{"formula": "ordered In₀.₅Ga₀.₅N", "sg": "P3m1", "case": "uniaxial strain ε = -1.5% along [1-100]", "xc": "GFN1-xTB (tight binding)", "lowest zone-center optical phonon frequency (negative if imaginary) [cm⁻¹]": 78.69}
{"formula": "FeBiI", "sg": "Pmn21", "case": "-0.75% uniaxial strain along [001]", "xc": "DFT-PBEsol", "net spin moment [Bohr magnetons per atom]": 0.54}
{"formula": "ordered Ba₀.₅Sr₀.₅ZrO₃", "sg": "Imm2", "xc": "DFT-PBEsol", "mean high-frequency relative permittivity": 4.812, "direction-averaged n(0)": 2.194}
{"formula": "GaIn2As3", "sg": "Cmcm", "case": "at 1 GPa", "xc": "DFT-PBEsol", "mean atomic volume [A^3/atom]": 24.9}
{"formula": "BaSrTi2O6", "sg": "Cm", "xc": "DFT-PBE", "shortest Sr–X distance (X in the first shell) [Å]": 2.678, "maximum distance from Sr to its first-shell neighbors [Å]": 2.987}
{"formula": "AlSn", "sg": "P6₃/mmc", "xc": "WC", "remark": "doubtful", "Fermi-level density of states [states/eV per atom]": 0.438, "Fermi velocity averaged over the Fermi surface [10⁵ m/s]": 6.823}
{"formula": "PbSiCSn", "sg": "R3m", "xc": "rVV10", "ΔH_f [eV atom⁻¹]": 0.21}
{"formula": "InAl3P2As2", "sg": "Pmm2", "case": "-0.8% uniaxial strain along [100]", "xc": "DFT-r2SCAN", "maximum distance from As to its first-shell neighbors [Å]": 2.592, "mean transverse strain ε_trans [%]": 0.201}
{"formula": "GaBiO₃", "sg": "R3c", "xc": "DFT (LDA)", "unit-cell edge length a [Å]": 5.475, "lattice constant c [Å]": 13.49, "crystallographic density D_x [g/cm3]": 9.296, "average nearest-neighbor distance [Å]": 2.002}
{"formula": "AlMo₆Si", "sg": "Pm-3", "xc": "DFT-PBE", "unit-cell edge length a [Å]": 4.934, "crystallographic density D_x [g/cm3]": 8.721, "average nearest-neighbor distance [Å]": 2.525}
{"formula": "SrHgPBr", "sg": "Pmm2", "xc": "revPBE+D3(BJ)", "lowest zone-center optical phonon frequency (negative if imaginary) [cm⁻¹]": 45.91}
{"formula": "trigonal Te", "case": "+2% biaxial strain in (0001), no Poisson relaxation", "experiment": "unstrained Te (P3221): band gap 0.33 eV", "xc": "r²SCAN+D4", "calculated E_g^dir [eV]": 0.470}
{"formula": "H₁₂CuGeN₂O₆", "sg": "P-1", "xc": "r²SCAN+D3(BJ)", "mean atomic volume [A^3/atom]": 6.9}
{"formula": "ordered Cd₀.₂₅Zn₀.₇₅S", "sg": "Cm", "case": "at 12 GPa", "xc": "DFT-PBE", "unit-cell edge length a [Å]": 13.96, "lattice constant b [Å]": 3.729, "lattice constant c [Å]": 6.489, "crystallographic density D_x [g/cm3]": 4.824, "average nearest-neighbor distance [Å]": 2.279, "average S-site bond length (4 nearest neighbors) [Å]": 2.307}
{"formula": "ZrCl₄", "sg": "P2/c", "case": "-3.6% biaxial strain in (001), no Poisson relaxation", "xc": "HSE06@PBE", "calculated E_g^dir [eV]": 5.049}
{"formula": "InCuSe₂", "sg": "C2/m", "xc": "DFT-PBE", "average Se-site bond length (6 nearest neighbors) [Å]": 2.763}
{"formula": "15R-ZnS", "sg": "R3m", "case": "uniaxial strain ε = -3.6% along [11-20]", "experiment": "unstrained ZnS (phase not stated): hole mass 0.58 m_e", "xc": "mBJ", "hole effective mass (harmonic mean over directions) [mₑ]": 0.625}
{"formula": "HfSiC₂", "sg": "P6₃mc", "xc": "PET-OMAD-S (machine-learned potential)", "single-crystal elastic constant C44 [GPa]": 28.76, "isotropic Poisson ratio (VRH)": 0.347}
{"formula": "MgZn3HfO6", "sg": "R3m", "xc": "SevenNet-l3i5 (machine-learned potential)", "mean atomic volume [A^3/atom]": 12.3}
{"formula": "ordered LiTa₀.₅Nb₀.₅O₃", "sg": "R-3", "case": "-1% (10-10) biaxial strain", "xc": "MACE-MPA-0 (machine-learned potential)", "strain energy [meV per atom]": 2.080, "⟨σ_∥⟩ (tension positive) [GPa]": -3.041}
{"formula": "rhombohedral MnLaO₃", "case": "spin-unpolarized", "xc": "PBE+U", "remark": "doubtful: it includes the strain energy of another functional's geometry", "energy referenced to the solution from a ferromagnetic initial guess [meV per Mn atom]": 2848}
{"formula": "ordered WSe₀.₂₅S₁.₇₅", "sg": "Cm", "case": "-1% (100) biaxial strain", "xc": "GFN1-xTB (tight binding)", "remark": "doubtful: it relaxed to a cell whose proportions differ from the given one's by over 8%", "mean atomic volume [A^3/atom]": 17.0}
{"formula": "Ge3Si5", "sg": "Cm", "case": "at 2 GPa", "xc": "Tersoff (force field)", "mean atomic volume [A^3/atom]": 20.5}
{"formula": "2H-GaP", "experiment": "GaP (zinc blende, F-43m): highest zone-centre phonon 367 cm⁻¹ (Raman spectroscopy)", "xc": "BLYP", "remark": "without LO-TO splitting", "highest phonon wavenumber at q = 0 (without LO–TO splitting) [cm⁻¹]": 337}